First-principles data

compound & space group & system & theory & result & observed \\
\hline
MnS (manganous sulfide) & Cmc21 & uniaxial strain ∥ [001]: +1% & GGA-PBEsol & lattice parameter a 3.805 angstrom; lattice constant b 6.380 angstrom; c-axis lattice parameter 6.384 angstrom; ρ 3.729 g/cm^3; average nearest-neighbor distance ⟨dNN⟩ 2.315 angstrom; smallest first-neighbour distance of manganese 2.315 angstrom & unstrained MnS (cubic, Fm-3m): density 3.99 g/cm³ (theoretical density) \\
HfWO4 & Pc & -0.8% biaxial strain parallel to (010) & GGA-PBE & lattice parameter a 5.022 angstrom; lattice constant b 5.108 angstrom; c-axis lattice parameter 5.289 angstrom; ρ 10.68 g/cm^3; average nearest-neighbor distance ⟨dNN⟩ 2.056 angstrom; smallest first-neighbour distance of hafnium 2.054 angstrom & - \\
CdSnSiGeO7 & P1 & +2% biaxial strain parallel to (001) & GGA-PBE & lattice parameter a 4.908 angstrom; lattice constant b 5.658 angstrom; c-axis lattice parameter 5.499 angstrom; ρ 5.092 g/cm^3; average nearest-neighbor distance ⟨dNN⟩ 1.786 angstrom; smallest first-neighbour distance of oxygen 1.636 angstrom & - \\
Li2MnF6 & P-31c & +4.5% uniaxial strain along [0001] & GGA-PBE & lattice parameter a 4.967 angstrom; c-axis lattice parameter 9.422 angstrom; ρ 3.016 g/cm^3; average nearest-neighbor distance ⟨dNN⟩ 1.895 angstrom; smallest first-neighbour distance of manganese 1.837 angstrom; largest Mn–ligand distance in the first coordination shell 1.837 angstrom & - \\
LaRu3Pb2 & P6/mmm & external pressure of 6 GPa & GGA-PBEsol & lattice parameter a 5.708 angstrom; c-axis lattice parameter 4.194 angstrom; ρ 12.02 g/cm^3; average nearest-neighbor distance ⟨dNN⟩ 2.772 angstrom; smallest first-neighbour distance of ruthenium 2.667 angstrom; largest Ru–ligand distance in the first coordination shell 2.854 angstrom & - \\
Ta2NbTiN4 & P3m1 & - & GGA-PBEsol & lattice parameter a 2.941 angstrom; c-axis lattice parameter 21.71 angstrom; ρ 11.40 g/cm^3; average nearest-neighbor distance ⟨dNN⟩ 2.165 angstrom; smallest first-neighbour distance of titanium 2.133 angstrom; largest Ti–ligand distance in the first coordination shell 2.153 angstrom & - \\
AgCd2GaS4 & Pmn21 & - & GGA-PBEsol & lattice parameter a 8.078 angstrom; lattice constant b 6.893 angstrom; c-axis lattice parameter 6.584 angstrom; ρ 4.807 g/cm^3; average nearest-neighbor distance ⟨dNN⟩ 2.379 angstrom & a = 8.139, b = 6.939, c = 6.601 Å (293 K, diffraction, on the paper's own axes), density 4.726 g/cm³ (orthorhombic, X-ray density) \\
W2Mo & P-3m1 & -1.5% biaxial strain parallel to (0001) & GGA-PBEsol & lattice parameter a 4.384 angstrom; c-axis lattice parameter 2.763 angstrom; ρ 16.74 g/cm^3; average nearest-neighbor distance ⟨dNN⟩ 2.692 angstrom; smallest first-neighbour distance of molybdenum 2.692 angstrom; largest Mo–ligand distance in the first coordination shell 2.763 angstrom & - \\